crystal & symmetry & case & method & remark & result & measured \\
\hline
Cd5 Hg2 S6 Se1 & No. 44 & neutral point defect V_Cd (site 3 of 5), 28 atoms/cell & r2SCAN+D3(BJ)-ATM & doubtful: the moment doesn't fit the electron count, so bands are partly filled on this k-mesh & total spin magnetic moment of the cell 1.72 μ_B; maximum site-projected spin moment 0.323 μ_B & - \\
Cd1 S2 Se3 Zn4 & No. 44 & point defect I_S (next to 4 Zn), 1-in-6 replacement & GAM & doubtful: it includes the strain energy of another functional's geometry & energy of substitution 1.7 eV & - \\
thallous triiodide & No. 62 & (001) surface plane, thickness t = 9.6 Å & WC & - & calculated direct band gap 1.730 eV & - \\
TlBr2I & P63/mmc & Te substituting for I, 1 in 8 & LDA & - & total spin magnetic moment of the cell 1 μ_B; maximum site-projected spin moment 0.458 μ_B & - \\
rhombohedral perovskite LaCuO₃ & - & neutral point defect La_Cu, 40 atoms/cell & PBEsol & - & DOS within ~0.4 eV of EF 0.223 states/eV per atom & - \\
MnSnSe4 & C2/m & sheet, 2 layers & LDA & - & net spin moment 0.4 μ_B/atom & - \\
Cd1 Cl6 In1 Rb1 & No. 149 & (112̄0) surface plane, thickness t = 10.0 Å & r²SCAN & - & specific surface energy 0.2 J m-2 & - \\
PbHg3Te4 & P-43m & In substituting for Pb, 1 in 4 & r2SCAN+SOC & doubtful: it includes the strain energy of another functional's geometry & energy of substitution -0.6 eV & - \\
Au1 Co1 Sn2 & No. 164 & point defect Ni_Co, 1-in-9 replacement & PBEsol & - & energy of substitution -0.4 eV & - \\
C3 Ga1 N1 Si3 & No. 6 & point defect Zn_Ga, 1-in-4 replacement & HSE06 & - & calculated max. energy gap near EF 2.846 eV; calculated energy gap between occupied and unoccupied states 0.661 eV; total spin magnetic moment of the cell 1 μ_B; maximum site-projected spin moment 0.353 μ_B & - \\
Ge1 Ir1 Mn1 Ti1 & No. 216 & neutral point defect Ge_Ir, 32 atoms/cell & HSE06 & - & calculated max. energy gap near EF 0.593 eV; calculated energy gap between occupied and unoccupied states 0.593 eV; total spin magnetic moment of the cell 1 μ_B; maximum site-projected spin moment 0.270 μ_B & - \\
O7 Sc2 V2 & No. 12 & (010) surface plane, thickness t = 8.9 Å & HSE06 & - & net spin moment 0.2 μ_B/atom & - \\
B1 Ga1 O4 Pb1 & No. 62 & - & r²SCAN & - & unit cell dimension a 7.047 Å; lattice parameter b 5.918 Å; unit-cell parameter c 8.261 Å & a = 6.994, b = 5.893, c = 8.249 Å (X-ray diffraction, on the paper's own axes) \\
Hf2 N7 O1 Ta1 Zr5 & No. 1 & far configuration & PET-OMat-S (machine-learned potential) & - & energy change ΔE on forming the pair from isolated defects 0.170 eV & - \\
Zr4PdAu & P4/mmm & - & optB86b-vdW & - & DOS within ~0.4 eV of EF 0.670 states/eV per atom & - \\
As5 Ga1 In4 & No. 8 & neutral point defect V_In (site 4 of 4), 30 atoms/cell & AM05 & - & maximum site-projected spin moment 0.186 μ_B & - \\
Cr1 Rh3 & No. 221 & point defect Ni_Cr, 1-in-8 replacement & PBEsol & doubtful & unit cell dimension a 3.735 Å; doped-site bond distance d_avg, averaged over the 12 nearest neighbours 2.650 Å; atomic volume change ΔΩ/Ω0 -0.325 % & - \\
Co2 Sn1 Ti1 & No. 123 & (110) surface plane, thickness t = 8.7 Å & LDA & doubtful & maximum site-projected spin moment 0.000 μ_B & - \\
Ca1 Co2 N1 Si2 & No. 139 & - & PET-OMat-S (machine-learned potential) & - & elastic stiffness constant C44 63.02 GPa; Poisson's ratio (Voigt–Reuss–Hill average) 0.300; aggregate compressional wave velocity VP 7.107 km s⁻¹; speed of sound (shear waves, polycrystal) 3.796 km s⁻¹; Debye temperature derived from elastic moduli 526.2 K & - \\
As2 Cs2 Ge1 & No. 72 & point defect S_As, 1-in-12 replacement & LDA & - & total spin magnetic moment of the cell 0.984 μ_B; maximum site-projected spin moment 0.237 μ_B & - \\
Sc3GeTe2 & Fddd & (001) surface, 6.0 Å film & LDA & - & work function 3.9 eV & - \\
Y2 Zn3 Zr1 & No. 164 & (101̄0) surface plane, thickness t = 4.2 Å & r2SCAN+SOC & - & work function 3.1 eV & - \\
Fe1 Mo1 V6 & No. 200 & neutral point defect Vac_Mo, 32 atoms/cell & SCAN+rVV10 & - & DOS within ~0.4 eV of EF 1.073 states/eV per atom & - \\
Ge2 Hf3 Ni2 Si2 Zr1 & No. 8 & - & PBEsol & - & enthalpy of formation -0.9 eV/atom & - \\
Ca1 F12 Sb2 & - & neutral point defect V_F (site 5 of 6) in a sheet, 30 atoms/cell & r²SCAN & - & total spin magnetic moment of the cell 1 μ_B; maximum site-projected spin moment 0.306 μ_B & - \\
Mo6 Nb5 Ta1 & No. 71 & (001) surface plane, thickness t = 20.3 Å & HSE06 & - & calculated energy gap 0.0 eV & - \\
VMo2NbO8 & Cmmm & neutral Mo vacancy, 24-atom cell, from the pure elements & HSE06 & not the ground state; doubtful: it includes the strain energy of another functional's geometry & formation enthalpy 3.7 eV & - \\
HfNbCN & P4mm & - & r2SCAN+D3(BJ)-ATM & - & enthalpy of formation -1.3 eV/atom & - \\
Cl1 Lu1 O3 Se1 & No. 62 & (010) surface plane, thickness t = 10.2 Å & PBEsol & - & ionisation energy 7.3 eV & - \\
ruthenium monoboride & No. 71 & point defect Fe_Ru, 25% Fe doping & rMS-RPBEl & - & DOS within ~0.4 eV of EF 0.369 states/eV per atom & - \\
Ba1 Co2 N2 & No. 140 & point defect B_N, 1-in-12 replacement & HSE06 & - & DOS within ~0.4 eV of EF 0.256 states/eV per atom & - \\
Li1 Mg1 Pt1 Sb1 & No. 216 & - & PBEsol & - & V/N 17 Å³/atom & - \\